First-principles data

| crystal | space group | case | method | remark | result | experiment |
|---|---|---|---|---|---|---|
| MnPd5Bi | #123 | moments aligned ↑↑↓ | GAM | - | maximum atom-resolved spin moment 4.294 μ_B | - |
| hexachlorobenzene (C6Cl6) | - | biaxially strained by +0.5% in the (100) plane | HSE06+D3 | - | atomic volume 20.2 Å³/atom | - |
| Ti2Ag5 | #139 | uniaxial [100] strain of -0.75% | r²SCAN | - | atomic volume 17.2 Å³/atom | - |
| Ta2IrNi8 | #12 | - | r²SCAN | - | minimum first-shell coordination distance d_min of Ni 2.459 angstrom; longest center-to-vertex distance in the Ni coordination polyhedron 2.667 angstrom | - |
| Cd2Zn2Se3Te | P3m1 | - | GGA-PBEsol | - | K0 53 GPa | - |
| Ti2NbCu6Al3 | P4/mmm | -1% biaxial strain in the (001) plane | GGA-PBEsol | - | atomic volume 13.3 Å³/atom | - |
| Li2ZnSiTe4 | #82 | - | r²SCAN | - | K0 30 GPa | - |
| As2O3 | #160 | under uniaxial strain of -3% in the [1-100] direction, other dimensions fixed | SCAN+rVV10 | - | electron effective mass 1.18 m_0 | - |
| HfWN2 | #174 | biaxially strained by +0.8% in the (10-10) plane | r²SCAN | - | lattice parameter c 5.873 angstrom; ρ_calc 13.94 g/cm^3; ⟨dNN⟩ 2.093 angstrom; minimum first-shell coordination distance d_min of Hf 2.098 angstrom; longest center-to-vertex distance in the Hf coordination polyhedron 2.227 angstrom; strain perpendicular to the (10-10) plane -0.570 % | - |
| Ta7Ni | #229 | - | HSE | - | lowest zone-centre optic mode frequency (negative when imaginary) 59.03 1/cm | - |
| Co3Pd2 | P4/mmm | on the lattice of Co3Ni2 | GGA-PBEsol | - | elastic constant C13 357.5 GPa; elastic constant C33 579.4 GPa; elastic constant C44 234.7 GPa; maximum atom-resolved spin moment 1.737 μ_B; VRH Poisson's ratio 0.327; polycrystalline longitudinal sound velocity 7.471 km s⁻¹ | - |
| MnSe2 | #166 | - | rev-vdW-DF2 | - | net magnetic moment μ 0.89 μB/atom | MnSe2 (P-3m1): saturation moment per atom = 1.3 μB (monolayer, film, approximate, MBE-grown on GaSe-seeded GaAs) |
| AgMnF3 | #221 | - | DFT-LDA | - | net magnetic moment μ 0.95 μB/atom | - |
| HfGeSi2O8 | #143 | - | HSE06@PBE | - | calculated band-gap energy 6.43 eV | - |
| δ-TaNi3 | - | biaxially strained by -1% in the (001) plane | r²SCAN | - | unit cell dimension a 4.169 angstrom; unit-cell edge length b 5.013 angstrom; lattice parameter c 4.551 angstrom; ρ_calc 12.47 g/cm^3; ⟨dNN⟩ 2.500 angstrom; minimum first-shell coordination distance d_min of Ta 2.511 angstrom | TaNi3 (Pmmn): a = 4.24, b = 5.1, c = 4.52 Å (diffraction, on the paper's own axes) |
| PbS | #221 | P = 6 GPa | r²SCAN | - | atomic volume 22.1 Å³/atom | PbS (Fm-3m) at ambient pressure: volume = 25.98 Å³/atom (200 K, diffraction) |
| La3Co2NiSn3 | #189 | - | DFT-LDA | - | E_form -0.56 eV/atom | - |
| W5Ge3 | #140 | - | MACE-MPA-0 (machine-learned potential) | - | atomic volume 14.9 Å³/atom | - |
| VGa | #63 | - | DFT-LDA | - | density of states N(E) averaged over approximately EF ± 0.2 eV 0.596 states/eV per atom; Fermi-surface average of vF 2.859 10⁵ m/s | - |
| BeNaAgSiSe4 | #5 | - | PET-OMat-S (machine-learned potential) | - | atomic volume 23.6 Å³/atom | - |
| BaMg2Si2O7 | C2/c | +2% uniaxial strain along [100], other dimensions held | r²SCAN | without LO-TO splitting | highest phonon wavenumber at q = 0 (without LO–TO splitting) 1038 1/cm | - |
| InSbTe3 | P3m1 | - | rVV10 | - | density of states N(E) averaged over approximately EF ± 0.2 eV 0.175 states/eV per atom | - |
| TiNi4Zn2Ge | Immm | - | r²SCAN | - | density of states N(E) averaged over approximately EF ± 0.4 eV 0.506 states/eV per atom; relative energy vs. the P4/mmm ordering with 100% heteroatomic pairs -7.254 meV/atom | - |
| SrAuAs | #187 | - | r²SCAN | - | density of states N(E) averaged over approximately EF ± 0.2 eV 0.197 states/eV per atom; Fermi-surface average of vF 3.799 10⁵ m/s; G_Hill 32.79 GPa; aggregate Young's modulus Y (VRH) 83.85 GPa; elastic constant C11 139.8 GPa; elastic constant C12 65.02 GPa | - |